DFT results

When the (100) facet of niobium vanadium oxide NbVO$_5$ in #31 (film 7.4 angstroms in thickness) is calculated with DFT-PBE, the IP is 7.00 eV.
We ran MACE-MPA-0 (machine-learned potential) on the (100) surface of NbAs2 in C2/m (12.1 Å film) and found that its specific surface energy is 1.41 J/m².
When Sb substituting for Ge in Ca4GeN4 in P21/c (1 in 4) is calculated with DFT-r2SCAN, the calculated max. energy gap near E$_F$ is 1.538 eV and the calculated HOMO-LUMO energy gap ΔE$_{HL}$ is 0.000 eV.
When P substituting for Sb (site 3 of 6) in Ga7AsSb6 in Cm (1 in 18) is calculated with r²SCAN+rVV10 (remark: doubtful), the mean density of states in a window of roughly ±0.4 eV centred on E$_F$ is 0.023 states/eV per atom.
We ran DFT-PBE on LaYAl2O6 in R32 (remark: doubtful: the cell and its end members may not have kept one structure) and found that its ΔE$_{mix}$ vs. R$\bar{3}$c LaAlO$_3$ and R$\bar{3}$c YAlO$_3$ is 15.17 meV atom⁻¹.
When a sheet of GeBi2Te4 in R-3m (1 layer) is calculated with DFT-HSE06, the EA is 4.12 eV.
We ran DFT-PBE on a substitutional S impurity at the Se site in a sheet of Sb$_2$SeTe$_2$ (sublattice concentration 1/7) (remark: doubtful) and found that its IP is 5.02 eV.
We ran DFT-PBEsol on a substitutional Al impurity at the Si site in Ti$_2$SiGe in #47 (12.5% Al-doped) and found that its mean density of states in a window of roughly ±0.4 eV centred on E$_F$ is 0.668 states/eV per atom.
When the cobalt nickel silicide CoNiSi$_4$ in #166 is calculated with DFT-PBEsol, the average volume per atom is 12.7 Å^3/atom.
When intermetallic NbMoCo$_4$ in #216 is calculated with DFT-PBEsol, the mean density of states in a window of roughly ±0.4 eV centred on E$_F$ is 1.660 states/eV per atom.
When Al$_5$P$_3$N$_2$(11$\bar{2}$0) in #160 (film 3.6 angstroms in thickness) is calculated with DFT-HSE06, the calculated band gap is 2.79 eV.
In the lab, InTe (Fm-3m) shows a volume of 29.22 Å³/atom (diffraction). When the indium telluride InTe in #160 is calculated with vdW-DF, the average volume per atom is 40.9 Å^3/atom.
When BaPtSb (P-6m2) is measured, a = 4.535, c = 4.884 Å (ordered AlB2 type). We ran DFT-PBEsol on the barium platinum antimonide BaPtSb in #187 and found that its unit cell dimension a is 4.535 Å and its unit-cell edge length c is 4.893 Å.
When a nanosheet of Ge$_2$S$_3$Se is calculated with PBEsol+D3(BJ) (remark: doubtful), the IP is 6.11 eV.
We ran SCAN on SbBr3 in C2/m and found that its calculated smallest direct gap is 2.377 eV.
When intermetallic TiNbRu$_2$ in #123 is calculated with PET-OMat-S (machine-learned potential), the average volume per atom is 15.3 Å^3/atom.
We ran PBE0 on AlInPSb in #8 and found that its calculated band gap is 1.85 eV.
We ran DFT-PBE on a neutral interstitial Cu atom in beta-cristobalite SiO$_2$ in #122 (biaxially strained by +1% in the (001) plane, supercell of 24 atoms, oxygen-rich) and found that its defect formation enthalpy ΔH$_f$ is 3.85 eV.
We ran PET-MAD-S 1.6+D3(BJ) (machine-learned potential) on a nanosheet of B$_4$N$_3$P in #166 (1L nanosheet) and found that its ΔE$_f$ is -0.79 eV atom⁻¹.
When In$_4$GaPAs$_4$(100) in #119 (film 6.3 angstroms in thickness) is calculated with DFT-HSE06, the IP is 5.29 eV.
When Ga3Al2PAs4 in R3m is calculated with PBE+D3(BJ), the CBM effective mass is 0.07 m₀.
We ran DFT-PBEsol on Si$_2$CGe(010) in #8 (film 6.9 angstroms in thickness) and found that its IP is 4.46 eV.
We ran MACE-MPA-0 (machine-learned potential) on a neutral Mg vacancy (next to 3 S and 1 Se) in Mg2SSe in R3m (32-atom cell, from the pure elements) and found that its defect formation enthalpy ΔH$_f$ is 4.77 eV.
We ran DFT-PBE on the tungsten molybdenum oxide WMoO$_6$ in #103 and found that its calculated max. energy gap near E$_F$ is 0.848 eV and its calculated HOMO-LUMO energy gap ΔE$_{HL}$ is 0.848 eV.
When gamma-TiAl in P4/mmm is calculated with DFT-PBEsol, the mean density of states in a window of roughly ±0.4 eV centred on E$_F$ is 0.901 states/eV per atom.
When Ga$_2$SeS(100) in #31 (film 7.5 angstroms in thickness) is calculated with DFT-PBEsol, the EA is 4.45 eV.
We ran MACE-MPA-0 (machine-learned potential) on a substitutional Si impurity at the N site (site 1 of 3) in B$_2$NP in #8 (sublattice concentration 1/8) and found that its substitutional energy is 1.73 eV.
When a nanosheet of Bi$_2$Sb$_2$Se$_3$Te$_3$ is calculated with DFT (LDA) (remark: doubtful), the IP is 6.00 eV.
In experiments on HfN (Fm-3m), the formation enthalpy is -368.84 kJ/mol (298 K). We ran rev-vdW-DF2 on rock-salt HfN (remark: doubtful: it includes the strain energy of another functional's geometry) and found that its ΔE$_f$ is -1.95 eV atom⁻¹.
When a nanosheet of Ge$_2$Bi$_2$Se$_5$ in #164 (2 monolayers) is calculated with DFT (LDA), the calculated smallest direct gap is 0.424 eV.
We ran HSE06@PBE on a nanosheet of indium gallium sulfide InGaS$_2$ in #160 (1L nanosheet) and found that its calculated smallest direct gap is 2.958 eV.
When Ga$_2$AlSbAs$_2$ in #156 is calculated with PET-MAD-S 1.6 (machine-learned potential), the average volume per atom is 24.8 Å^3/atom.